{"compound": "Ga2SrSe4", "space_group": "#66", "method": "DFT-r2SCAN", "cell volume per atom [Å³/atom]": 27.2}
{"compound": "Tl4TeO5", "space_group": "#87", "method": "r²SCAN+rVV10", "cell volume per atom [Å³/atom]": 17.9}
{"compound": "SnTi5", "space_group": "#65", "method": "DFT-r2SCAN", "cell volume per atom [Å³/atom]": 18.1}
{"compound": "EuB2OF6", "space_group": "P-1", "method": "r²SCAN+rVV10", "cell volume per atom [Å³/atom]": 11.1}
{"compound": "PdCoCs2F6", "space_group": "#166", "method": "r²SCAN+U", "cell volume per atom [Å³/atom]": 17.0}
{"compound": "Si2NHCl6", "space_group": "#8", "method": "r²SCAN+D4", "cell volume per atom [Å³/atom]": 25.5}
{"compound": "CaLiC2N", "space_group": "#12", "method": "DFT-r2SCAN", "cell volume per atom [Å³/atom]": 13.7}
{"compound": "GaNaTe2", "space_group": "#122", "method": "DFT-PBE", "cell volume per atom [Å³/atom]": 35.2}
{"compound": "SiBO3Cl", "space_group": "#147", "method": "r²SCAN+rVV10", "cell volume per atom [Å³/atom]": 17.0}
{"compound": "Mn2Cd3O5", "space_group": "#166", "method": "r²SCAN+U", "cell volume per atom [Å³/atom]": 12.2}
{"compound": "BiBe2Ni3", "space_group": "#129", "method": "r²SCAN+rVV10", "cell volume per atom [Å³/atom]": 12.9}
{"compound": "Rh2NaH7", "space_group": "#65", "method": "DFT-r2SCAN", "cell volume per atom [Å³/atom]": 8.1}
{"compound": "Cr2ZnTeSe3", "space_group": "#166", "method": "DFT-PBEsol", "cell volume per atom [Å³/atom]": 21.3}
{"compound": "Rb4Pb2Hf3O7", "space_group": "P-1", "method": "DFT-r2SCAN", "cell volume per atom [Å³/atom]": 25.3}
{"compound": "Pd5Sn3", "space_group": "P63/mcm", "method": "DFT-r2SCAN", "cell volume per atom [Å³/atom]": 18.1}
{"compound": "CrAsO4", "space_group": "#109", "method": "r²SCAN+U+rVV10", "cell volume per atom [Å³/atom]": 9.5}
{"compound": "WICl", "space_group": "#2", "system": "no spin", "method": "r²SCAN+rVV10", "cell volume per atom [Å³/atom]": 27.4}
{"compound": "V16Cr3O20", "space_group": "#12", "method": "r²SCAN+U", "cell volume per atom [Å³/atom]": 10.4}
{"compound": "Be5Sc4Si3", "space_group": "#25", "method": "DFT-PBE", "cell volume per atom [Å³/atom]": 14.4}
{"compound": "VI2", "space_group": "#62", "method": "r²SCAN+rVV10", "cell volume per atom [Å³/atom]": 31.6}
{"compound": "Tc2HfSb", "space_group": "#225", "method": "r²SCAN+rVV10", "cell volume per atom [Å³/atom]": 16.6}
{"compound": "TaMoO4", "space_group": "P21/c", "method": "r²SCAN+U", "cell volume per atom [Å³/atom]": 12.0}
{"compound": "ZrCl2", "space_group": "#164", "method": "r²SCAN+D4", "cell volume per atom [Å³/atom]": 21.6, "measured": "ZrCl2 (R3m): volume 21.33 Å³/atom (diffraction)"}
{"compound": "PrSiB3", "space_group": "#141", "method": "DFT-PBE", "cell volume per atom [Å³/atom]": 13.2}